First-principles data

| crystal | symmetry | case | method | remark | VBM depth below vacuum [eV] | experiment |
|---|---|---|---|---|---|---|
| GaAlInP3 | No. 156 | (11-20)-oriented surface, 4.0 Å thick film | PBEsol+D3(BJ) | - | 5.7 | - |
| Sb2Te3 (antimony telluride) | - | 2D sheet | PBEsol | - | 4.9 | - |
| Ga2TeSe | No. 186 | 2D sheet, 3-layer | r2SCAN+D3(BJ) | doubtful | 5.7 | - |
| NaLuO2 | No. 141 | (001)-oriented surface, 5.0 Å thick film | PBE0@PBE | - | 6.3 | - |
| β-TaNO | - | (001)-oriented surface, 7.6 Å thick film | vdW-DF-cx | - | 6.8 | - |
| HgZnSeTe | No. 156 | (11-20)-oriented surface, 12.9 Å thick film | r2SCAN | - | 5.5 | - |
| LiSbSe2 | - | sulfur replacing selenium (6-fold site) in a sheet, 1 out of 16 | PBE0@PBE | - | 4.7 | - |
| PbO (lead(II) oxide) | No. 31 | 2D sheet, 1L | PBE+D3(BJ) | - | 4.7 | - |
| GeSiO4 | No. 113 | (001)-oriented surface, 5.6 Å thick film | LDA | - | 8.3 | - |
| Cs2SnI6 | Fm-3m | (111) surface, 20.0 Å film | PBEsol+D3(BJ) | - | 5.6 | Cs2SnI6 (Fm-3m): ionisation energy 5.92 eV (approximate value, X-ray photoelectron spectroscopy) |
| InGaAsP | No. 156 | (11-20)-oriented surface, 8.3 Å thick film | PBEsol | - | 5.2 | - |
| ScYAlN3 | No. 156 | (11-20)-oriented surface, 6.3 Å thick film | LDA | - | 3.6 | - |
| α-tin selenide | - | 2D sheet, 2-layer | HSEsol | - | 4.7 | SnSe (orthorhombic (GeS-type, Pnma)): ionisation energy 4.92 eV ((100) face, XPS secondary cut-off) |
| ZrSn2Se3S3 | - | 2D sheet | WC | doubtful | 6.2 | - |
| orthorhombic lanthanum tantalate | - | (010)-oriented surface, 22.0 Å thick film | PBEsol | - | 6.3 | - |
| CdHgBe2S4 | No. 156 | (11-20)-oriented surface, 9.3 Å thick film | PBE+D3(BJ) | - | 5.4 | - |
| WSSe | - | 2D sheet | HSE06@PBE | doubtful | 5.6 | - |
| Al3P2As | No. 156 | (11-20)-oriented surface, 3.9 Å thick film | PBE | - | 5.9 | - |
| W4S3O5 | - | neutral sulfur vacancy (site 1 of 2) in a sheet, 36-atom supercell | PBEsol0 | doubtful | 6.1 | - |
| gallite (copper gallium sulfide) | - | (110)-oriented surface, 9.5 Å thick film | LDA | - | 5.5 | - |
| HfTiO4 (hafnium titanate) | No. 12 | (100)-oriented surface, 12.2 Å thick film | PBE | - | 5.7 | - |
| ScN (scandium nitride) | - | (001) slab, ~11 Å thick, outermost Sc replaced by In | HSE06 | - | 4.4 | - |
| rutile MnF2 | P42/mnm | (001) surface, 5.0 Å film | PBEsol | not the ground state | 4.6 | - |
| InGaAlN3 | No. 4 | (001)-oriented surface, 9.8 Å thick film | PBE | - | 6.0 | - |